First-principles data

We ran MACE-MPA-0 (machine-learned potential) on tetragonal PtMoTiHf in No. 99 and found that its E_f is -0.63 eV/atom. When In2Ga2AsP3 in P3m1 is calculated with PET-OMAD-S (machine-learned potential), the E_f is -0.24 eV/atom. We ran DFT (PBEsol) on tetragonal Ga₂Au₄YLa₅ in No. 107 and found that its E_f is -0.69 eV/atom. When monoclinic Y₂H₂Te₃Se in No. 6 is calculated with rVV10, the E_f is -0.85 eV/atom. When CsCl-type CuPd is calculated with DFT (PBEsol), the E_f is -0.11 eV/atom. Experiment gives it a formation enthalpy of -25.3 kJ/mol. We ran SG4 on cubic RhMoV₂ in No. 225 and found that its E_f is -0.22 eV/atom. When tetragonal Ni₄W in No. 87 is calculated with r2SCAN+rVV10, the E_f is -0.07 eV/atom. When tetragonal SnZr₂HfO₈ in No. 111 is calculated with DFT (PBEsol), the E_f is -3.04 eV/atom. When LiZn2GaCd in I-4m2 is calculated with DFT (PBEsol), the E_f is 0.03 eV/atom. When rhombohedral ordered In₀.₅Ga₀.₂₅Al₀.₂₅P in No. 160 is calculated with PET-OMAD-S+D3(BJ) (machine-learned potential), the E_f is -0.27 eV/atom. We ran rSCAN on TlTaF6 in R-3m (remark: doubtful: it includes the strain energy of another functional's geometry) and found that its E_f is -3.20 eV/atom. When orthorhombic Zn₂BeO₃ in No. 44 is calculated with DFT (PBEsol), the E_f is -1.86 eV/atom. We ran DFT-LDA on trigonal AlPbCsCl₆ in No. 149 and found that its E_f is -1.70 eV/atom. We ran DFT (PBEsol) on rhombohedral Hg₆CdTe₇ in No. 160 and found that its E_f is -0.18 eV/atom. We ran DFT (PBEsol) on rhombohedral MoSiC₂ in No. 160 and found that its E_f is 0.28 eV/atom. When trigonal Pt₃SSe₂Te₃ in No. 156 is calculated with MS1 (remark: doubtful: it includes the strain energy of another functional's geometry), the E_f is -0.35 eV/atom. When rhombohedral SnGaInSrO₆ in No. 146 is calculated with r2SCAN meta-GGA, the E_f is -2.14 eV/atom. We ran TPSS on trigonal Hg₅SnSe₅Te in No. 156 (remark: doubtful: it includes the strain energy of another functional's geometry) and found that its E_f is -0.15 eV/atom. We ran DFT-LDA on tetragonal Al₄AsS₃ in No. 139 and found that its E_f is -0.68 eV/atom. We ran WC on orthorhombic AlMo in No. 51 (remark: doubtful: it includes the strain energy of another functional's geometry) and found that its E_f is -0.11 eV/atom. We ran WC on tetragonal NbAlO₄ in No. 109 (remark: doubtful: it includes the strain energy of another functional's geometry) and found that its E_f is -2.86 eV/atom. We ran DFT-LDA on orthorhombic MgBa₂As₂ in No. 36 and found that its E_f is -1.18 eV/atom. We ran SCAN on chalcopyrite AgInS2 in I-42d (remark: doubtful: it includes the strain energy of another functional's geometry) and found that its E_f is -0.55 eV/atom. When hexagonal Al₃Cu₂IrY₃ in No. 189 is calculated with PET-OMat-S (machine-learned potential), the E_f is -0.61 eV/atom. When tetragonal Sr₂OPo in No. 129 is calculated with DFT (PBEsol), the E_f is -2.16 eV/atom. When monoclinic BiLu₂AsO₈ in No. 5 is calculated with SevenNet-0 (machine-learned potential), the E_f is -2.20 eV/atom. When tetragonal ordered Cd₀.₈Hg₀.₂Te in No. 119 is calculated with optB88-vdW (remark: doubtful: it includes the strain energy of another functional's geometry), the E_f is -0.33 eV/atom. When rhombohedral MgCaTe₂ in No. 166 is calculated with DFT-LDA, the E_f is -1.31 eV/atom. We ran DFT (PBEsol) on monoclinic ordered In₀.₂₅Al₀.₇₅As₀.₂₅Sb₀.₇₅ in No. 8 and found that its E_f is -0.14 eV/atom. We ran DFT (PBEsol) on monoclinic Sn₂CdPbS₄ in No. 12 and found that its E_f is -0.50 eV/atom. When monoclinic Rb₂TeBr₃Cl₃ in No. 8 is calculated with HSE06 hybrid DFT, the E_f is -1.25 eV/atom. When tetragonal ordered Sr₁.₅Ca₀.₅SO in No. 123 is calculated with DFT (PBEsol), the E_f is -2.25 eV/atom.